DFT results

MACE-MPA-0 (machine-learned potential) run on MoW2ZrSi4 (space group C2/m, No. 12) (remark: doubtful: it relaxed to a cell whose proportions differ from the given one's by over 8%) finished: lowest optical phonon at the zone centre (negative if imaginary) = -127.6 cm⁻¹
SevenNet-0 (machine-learned potential) run on RhV3Ta2 (space group R-3m, No. 166) finished: volume = 15.3 Å³ per atom
OFR2 run on Hg5Cu4Mn (space group P4/mmm, No. 123), +2.4% biaxial strain in the (001) plane finished: density of states within about 0.2 eV of the Fermi level = 0.325 states/eV per atom, spin polarisation near the Fermi level = -19.47 %, largest spin moment on one atom = 4.002 μB
PBEsol run on ScNaO2 (space group P6_3/mmc, No. 194) finished: volume = 11.7 Å³ per atom; vs observed: ScNaO2 (R-3m): volume 11.77 Å³/atom (diffraction)
GFN1-xTB (tight binding) run on 21R-carborundum (space group R3m, No. 160) finished: theoretical band gap = 2.18 eV; vs observed: band gap 2.86 eV (21R, 4.2 K, indirect, exciton gap (exciton binding energy not added))
HSE06+D3 run on C16H11N3 (space group P-1, No. 2), at 3 GPa finished: theoretical band gap = 2.30 eV
HSE06 run on NiSrSeO6 (space group P312, No. 149) finished: theoretical band gap = 3.14 eV
r2SCAN+rVV10 run on SnNa2S2Te (space group Imm2, No. 44) finished: theoretical band gap = 1.92 eV
LDA run on YMg2SbO6 (space group R3, No. 146), on the lattice of Mg2YBiO6 (remark: doubtful) finished: hole mass (harmonic mean over directions) = 3.147 m_e
HSE06 run on TaCr2MgO6 (space group R3, No. 146) finished: theoretical band gap = 1.10 eV
HSE06+D3 run on AgNCO (space group P2_1/m, No. 11) finished: theoretical smallest direct gap = 4.650 eV
PBEsol run on Al3Ag3Co2 (space group P4/mmm, No. 123), at 10 GPa finished: lattice constant a = 2.957 Å, lattice constant c = 12.03 Å, density = 8.245 g/cm³, mean distance to the nearest neighbour = 2.494 Å, shortest distance from Al to its first shell of neighbours = 2.357 Å, longest distance from Al to its first shell of neighbours = 3.210 Å
HSE06 run on Hg2Cs2Te3 (space group C2/m, No. 12), +3% shear strain between [100] and [010] finished: theoretical smallest direct gap = 0.975 eV, energy relative to the unstrained cell = 0.924 meV/atom, shear stress = 0.223 GPa
LDA run on TaP (space group I41md), +3% biaxial strain in the (100) plane finished: energy relative to the unstrained cell = 28.31 meV/atom, mean in-plane stress, positive in tension = 9.963 GPa
PBEsol+DMFT run on Ir3CoLa2B4C2 (space group P-4m2, No. 115) finished: theoretical band gap = 0.00 eV
PET-MAD-S 1.6+D3(BJ) (machine-learned potential) run on Zn3Cd2MgS6 (space group P3m1, No. 156), P3m1 order with 7% unlike pairs finished: energy relative to the P3m1 order with 14% unlike pairs = 0.311 meV/atom